{"compound": "RuMg", "space_group": "P-6m2", "method": "DFT-r2SCAN", "volume [Å³ per atom]": 15}
{"compound": "cubic Na3Sb", "space_group": "Fm-3m", "method": "PBE+D3(BJ)", "volume [Å³ per atom]": 25, "experiment": "Na3Sb (P63/mmc): volume 29.48 Å³/atom (diffraction)"}